First-principles data

* rutile tin dioxide, (110) surface plane, d$_{slab}$ = 16.8 Å: HSE06@PBE ionization potential 8.72 eV [measured: SnO2 (rutile, P42/mnm): ionisation energy 8.5 eV]
* Bi$_{2}$Sb$_{4}$Te$_{9}$ [No. 12], atomically thin sheet, 2 monolayers: PBEsol+D3 ionization potential 4.66 eV
* Li$_{3}$Bi (lithium bismuthide), thin film exposing the (0001) face, ≈8 Å thick, Li → Na substitution at the outermost Li sites: PBEsol+D3(BJ) ionization potential 1.97 eV
* ScCdInO$_{4}$ [No. 160], (11$\bar{2}$0) surface plane, d$_{slab}$ = 7.0 Å: PBE ionization potential 5.63 eV
* zinc-blende AlP [F-43m], (110) surface, 7.8 Å film: LDA ionization potential 5.93 eV
* B3 aluminum antimonide, (110) surface plane, d$_{slab}$ = 13.2 Å: MS2 ionization potential 5.12 eV [measured: ionisation energy 5.15 eV (single crystal, (110) face, photoelectric threshold)]
* AgRhO$_{2}$ [No. 194], (10$\bar{1}$0) surface plane, d$_{slab}$ = 5.3 Å: PBEsol ionization potential 4.81 eV
* Li$_{4}$GeSiS$_{6}$ [No. 8], (010) surface plane, d$_{slab}$ = 11.8 Å: PBE ionization potential 5.97 eV
* Sb$_{2}$SeTe$_{2}$, atomically thin sheet: PBE (remark: doubtful) ionization potential 5.03 eV
* zinc-blende gallium antimonide, (110) surface plane, d$_{slab}$ = 13.2 Å: PBE ionization potential 4.50 eV [measured: ionisation energy 4.79 eV (single crystal, (110) face, 1x1 surface)]
* NaLiSiH$_{6}$ [No. 216], (110) surface plane, d$_{slab}$ = 5.0 Å: PBE+D3(BJ) ionization potential 4.96 eV
* SnSi$_{5}$ [No. 44], (010) surface plane, 5.9 Å thick hydrogen-passivated film: PBEsol ionization potential 4.34 eV